YTaGa2As2 (space group F222) by PET-MAD-S 1.6 (machine-learned potential) => cell volume per atom 18.3 Å³/atom
GeSiO4 (space group Pc) by HSE06@PBE => calculated smallest valence-to-conduction band gap at the same k-point 6.626 eV
InAl2GaO6 (space group Cm) by MACE-MPA-0 (machine-learned potential) => G_Hill 69.61 GPa, E_VRH 181.2 GPa, largest normal-mode wavenumber at the simulation cell's Brillouin-zone center 769.4 cm⁻¹, enthalpy of mixing ΔH_mix from the Cm end members InGa3O6 and InAl3O6 -1.812 meV atom⁻¹, Poisson's ratio (Hill) 0.301, longitudinal sound velocity v_l (polycrystalline) 7.054 km s⁻¹
Li2GeWO6 (space group R-3), (11-20) surface, 7.6 Å film by HSE06@PBE => electron affinity (EA) 4.91 eV
Ge1 Mg1 N2 (space group #156) by PET-MAD-S 1.6 (machine-learned potential) => lowest zone-center optical phonon frequency (negative if imaginary) 172.2 cm⁻¹
In1 Mg1 (space group #123) by GGA-PBE => a 3.259 Å, lattice constant c 4.432 Å, calculated density 4.909 g/cc, mean nearest-neighbour distance 3.197 Å, separation of the closest pair of atoms 3.197 Å; vs expt.: a = 3.25, c = 4.39 Å (NaBi type)
Pb2 S3 Sn1 (space group #139), (110) facet, slab thickness = 11.9 Å by GGA-PBE => electron affinity (EA) 3.18 eV
Ti2Ag (space group I4/mmm), (110) surface, 4.0 Å film by LDA => density of states N(E) averaged over approximately E_F ± 0.2 eV 1.477 states/eV per atom
Sb3 Sc1 Se2 Te4, neutral tellurium-on-selenium antisite (TeSe) (3-fold site) in a sheet, cell size N_atoms = 20 by HSE (remark: doubtful) => IP 5.12 eV
Mo1 Se1 Te1 (space group #160), 2D sheet, 3 ML by PBE+D3(BJ) => mean nearest-neighbour distance 2.595 Å, vertical distance between the top and bottom atoms 16.59 Å, mean interlayer d-spacing 6.550 Å
Hf1 O6 Sn1 Sr2 (space group #87) by GGA-PBEsol => lowest zone-center optical phonon frequency (negative if imaginary) -75.07 cm⁻¹, average electronic part of the relative permittivity 4.263, mean long-wavelength refractive index 2.065, signed birefringence (n_ε − n_ω) 0.031
Ti2GeSi3 (space group C2), As substituting for Si (next to 5 Si and 5 Ti), 5.56% As by GGA-PBE => a 4.885 Å, b 8.389 Å, lattice constant c 4.959 Å, average distance from the impurity site to the 10 nearest atoms 2.746 Å, change in cell volume per atom 0.571 %
F3 Li1 Na2 (space group #164) by revPBE => calculated largest energy gap near the Fermi level 6.786 eV, calculated gap between the highest occupied and lowest unoccupied levels 6.786 eV
N3 Ta1 W2 (space group #155) by r²SCAN (remark: doubtful: it includes the strain energy of another functional's geometry) => enthalpy of mixing ΔH_mix from the P-6m2 end members WN and TaN -3.938 meV atom⁻¹
Ge1 Te1, slab cut parallel to the (11-20) plane, with a thickness of about 8 Å by GGA-PBE => electron affinity (EA) 4.07 eV
Re1 Se4 W1 (space group #2), 2D sheet, 1 layer thick by GGA-PBE => density of states N(E) averaged over approximately E_F ± 0.2 eV 0.243 states/eV per atom
ScGaN2 (space group P3m1) by GGA-PBEsol => cell volume per atom 12.7 Å³/atom
Al3 As1 P2 (space group #156), (11-20) facet, slab thickness = 7.9 Å by GGA-PBE => mean nearest-neighbour distance 2.369 Å, slab thickness between the outermost nuclei 6.625 Å, separation of the closest pair of atoms 2.337 Å
Mo1 Se4 W1 (space group #51), 2D sheet, 2 ML by LDA => calculated smallest valence-to-conduction band gap at the same k-point 1.281 eV; vs expt.: bulk Mo1 Se4 W1 (alloy, P63/mmc): smallest direct gap = 1.6 eV (80 K, reflectance)
Ge1 N1 V3 (space group #63) by PET-OMAD-S (machine-learned potential) => formation energy from the elements -0.86 eV per atom
Nb1 Se3 Te1 W1 (space group #156), niobium-site bismuth (BiNb), 1-in-4 replacement by r2SCAN+D3(BJ) (remark: doubtful) => density of states N(E) averaged over approximately E_F ± 0.4 eV 0.252 states/eV per atom
ferroelectric orthorhombic ZrO2, (100) facet, slab thickness = 7.9 Å by GGA-PBEsol => IP 7.34 eV
As1 Ga3 Sb2 (space group #119), (100) facet, slab thickness = 6.3 Å by GGA-PBE (remark: doubtful) => work function 4.59 eV
Sc2Sb2SeS2Te3, sheet by GGA-PBE (remark: doubtful) => electron affinity (EA) 4.60 eV